PBE gives orthorhombic W2MoO9 (space group Cmmm) (+0.8% biaxial strain in the (100) plane) a unit-cell edge length a of 7.442 Å, a cell parameter along the b axis of 12.99 Å, a c lattice constant of 3.860 Å, a density of 5.406 g cm⁻³, an avg. NN distance rNN of 1.921 Å and a smallest first-neighbour distance of tungsten of 1.917 Å.

PBE predicts that trigonal Al5GaP6 (space group P31m) has a unit-cell edge length a of 6.732 Å, a c lattice constant of 6.386 Å, a density of 2.587 g cm⁻³, an avg. NN distance rNN of 2.382 Å, a smallest first-neighbour distance of phosphorus of 2.380 Å and a d_max from P to its first coordination shell of 2.395 Å.

PBE+D3(BJ) gives monoclinic PtSSe (space group Cm) (P3m1 order) a unit-cell edge length a of 6.371 Å, a cell parameter along the b axis of 3.679 Å, a c lattice constant of 4.713 Å, a density of 9.204 g cm⁻³ and an avg. NN distance rNN of 2.452 Å.

PBE predicts that tetragonal CaSrTi2O6 (space group P4mm) (-1.5% biaxial strain in the (001) plane) has a unit-cell edge length a of 3.834 Å, a c lattice constant of 8.405 Å, a density of 4.293 g cm⁻³, an avg. NN distance rNN of 2.002 Å, a smallest first-neighbour distance of strontium of 2.581 Å and a d_max from Sr to its first coordination shell of 3.204 Å.

PBE gives tetragonal Sc2AlN3 (space group I4/mmm) (-2.4% biaxial strain in the (110) plane) a unit-cell edge length a of 3.114 Å, a c lattice constant of 12.76 Å, a density of 4.271 g cm⁻³, an avg. NN distance rNN of 2.059 Å, a smallest first-neighbour distance of aluminum of 2.034 Å and a d_max from Al to its first coordination shell of 2.246 Å.

In experiments on KBSi2O6 (P212121), a = 4.704, b = 9.963, c = 10.435 Å (diffraction, on the paper's own axes). r2SCAN predicts that lisitsynite (KBSi2O6) (-3% uniaxial strain along [001]) has a unit-cell edge length a of 4.735 Å, a cell parameter along the b axis of 10.01 Å, a c lattice constant of 10.13 Å, a density of 2.795 g cm⁻³, an avg. NN distance rNN of 1.643 Å and a smallest first-neighbour distance of potassium of 2.653 Å.

PBE+U predicts that orthorhombic LaCrSi2O7 (space group Cmme) has a unit-cell edge length a of 7.982 Å, a cell parameter along the b axis of 14.18 Å and a c lattice constant of 4.557 Å.

r2SCAN gives cubic CsRbPtI6 (space group F-43m) (-0.8% biaxial strain in the (111) plane) a unit-cell edge length a of 11.43 Å, a density of 5.227 g cm⁻³, an avg. NN distance rNN of 2.992 Å, a smallest first-neighbour distance of platinum of 2.696 Å, a d_max from Pt to its first coordination shell of 2.696 Å and an out-of-plane strain ε⊥ for the (111) orientation of 0.464 %.

PBEsol predicts that trigonal CdZnO2 (space group P3m1) has a unit-cell edge length a of 3.379 Å, a c lattice constant of 5.637 Å, a density of 6.249 g cm⁻³, an avg. NN distance rNN of 2.018 Å, a smallest first-neighbour distance of zinc of 1.939 Å and a d_max from Zn to its first coordination shell of 2.033 Å.

PBE+D3(BJ) gives trigonal Ga2S2Se (space group P-3m1) (at 1 GPa) a unit-cell edge length a of 3.671 Å, a c lattice constant of 9.461 Å, a density of 4.248 g cm⁻³, an avg. NN distance rNN of 2.326 Å and a volumetric strain of -2.548 %.

PBEsol gives hexagonal Ca3Ag3P2As (space group P-6) (-3% uniaxial strain along [1-100]) a unit-cell edge length a of 6.844 Å, a c lattice constant of 4.210 Å, a density of 5.545 g cm⁻³, an avg. NN distance rNN of 2.701 Å, a smallest first-neighbour distance of silver of 2.573 Å and a d_max from Ag to its first coordination shell of 3.337 Å.

Measurements on YNbO4 (C2/c) at ambient pressure find a density of 5.52 g/cm³. PBEsol gives tetragonal YNbO4 (yttrium niobate) (space group P-4m2) (at 12 GPa) a unit-cell edge length a of 3.503 Å, a c lattice constant of 5.201 Å, a density of 6.398 g cm⁻³, an avg. NN distance rNN of 2.081 Å, a smallest first-neighbour distance of oxygen of 2.012 Å and a d_max from O to its first coordination shell of 2.503 Å.

PBE+D3(BJ) gives tetragonal Ge2CO2 (space group I-4m2) a unit-cell edge length a of 3.131 Å, a c lattice constant of 12.41 Å, a density of 5.168 g cm⁻³, an avg. NN distance rNN of 1.846 Å, a smallest first-neighbour distance of germanium of 1.823 Å and a d_max from Ge to its first coordination shell of 1.941 Å.

r2SCAN predicts that orthorhombic AgAu2Sn (space group Pmm2) (+3.6% uniaxial strain along [010]) has a unit-cell edge length a of 4.778 Å, a cell parameter along the b axis of 6.106 Å, a density of 13.51 g cm⁻³, an avg. NN distance rNN of 2.917 Å, a smallest first-neighbour distance of silver of 2.906 Å and a d_max from Ag to its first coordination shell of 3.071 Å.

In the lab, CdSe (zinc blende, F-43m) at ambient pressure shows a density of 5.66 g/cm³. In the lab, CdSe (zincblende, F-43m) at ambient pressure shows a = 6.04 Å (298 K). PBEsol predicts that zinc-blende cadmium selenide (space group F-43m) (at 6 GPa) has a unit-cell edge length a of 5.905 Å, a density of 6.175 g cm⁻³, an avg. NN distance rNN of 2.557 Å, a smallest first-neighbour distance of selenium of 2.557 Å, a d_max from Se to its first coordination shell of 2.557 Å and a volumetric strain of -8.819 %.

LDA predicts that WTi3O8 (space group Cm) has a unit-cell edge length a of 9.779 Å, a cell parameter along the b axis of 3.901 Å, a c lattice constant of 7.493 Å, a density of 5.729 g cm⁻³, an avg. NN distance rNN of 1.908 Å and a cell angle beta (conventional cell) of 112.5 deg.

PBE predicts that trigonal Pd5Hg (space group P3m1) (-1% biaxial strain in the (11-20) plane) has a unit-cell edge length a of 2.870 Å, a c lattice constant of 26.98 Å, a density of 12.49 g cm⁻³, an avg. NN distance rNN of 2.777 Å, a smallest first-neighbour distance of mercury of 2.861 Å and a d_max from Hg to its first coordination shell of 2.925 Å.

When unstrained SiO2 (phase not stated) is measured, the density is 2.6 g/cm³ (298 K). PBEsol predicts that SiO2 (space group Ima2) (-2.4% biaxial strain in the (001) plane) has a unit-cell edge length a of 9.592 Å, a cell parameter along the b axis of 8.431 Å, a c lattice constant of 5.135 Å, a density of 1.922 g cm⁻³, an avg. NN distance rNN of 1.612 Å and a smallest first-neighbour distance of oxygen of 1.604 Å.

In experiments on TeO3 (R-3c), a = 4.9, c = 13.02 Å (powder X-ray diffraction). PBE predicts that β-tellurium trioxide (remark: doubtful) has a unit-cell edge length a of 5.050 Å, a c lattice constant of 13.23 Å and an avg. NN distance rNN of 1.952 Å.

PBE gives tetragonal LaTiO2S (space group P4/mmm) a unit-cell edge length a of 4.002 Å, a c lattice constant of 4.791 Å, a density of 5.429 g cm⁻³, an avg. NN distance rNN of 2.246 Å, a smallest first-neighbour distance of lanthanum of 2.830 Å and a d_max from La to its first coordination shell of 3.121 Å.

In the lab, MnS (α, Fm-3m) shows a density of 3.99 g/cm³ (pycnometry). PBEsol gives MnS (space group R-3m) a unit-cell edge length a of 3.574 Å, a c lattice constant of 8.654 Å, a density of 4.528 g cm⁻³, an avg. NN distance rNN of 2.517 Å, a smallest first-neighbour distance of manganese of 2.517 Å and a d_max from Mn to its first coordination shell of 2.517 Å.

r2SCAN gives trigonal SnGe2Si5 (space group P3m1) (at 2 GPa) a unit-cell edge length a of 3.933 Å, a c lattice constant of 13.02 Å, a density of 3.850 g cm⁻³, an avg. NN distance rNN of 2.389 Å, a smallest first-neighbour distance of silicon of 2.340 Å and a d_max from Si to its first coordination shell of 2.579 Å.

PBEsol predicts that monoclinic Hf2SiGe3N8 (space group Cm) has a unit-cell edge length a of 10.28 Å, a cell parameter along the b axis of 5.948 Å, a c lattice constant of 6.022 Å, a density of 7.815 g cm⁻³, an avg. NN distance rNN of 1.935 Å and a cell angle beta (conventional cell) of 124.4 deg.

PBE predicts that monoclinic Hf2ZrSiO8 (space group Cm) (at 2.5 GPa) has a unit-cell edge length a of 15.04 Å, a cell parameter along the b axis of 3.208 Å, a c lattice constant of 6.185 Å, a density of 6.728 g cm⁻³, an avg. NN distance rNN of 1.893 Å and a smallest first-neighbour distance of silicon of 1.687 Å.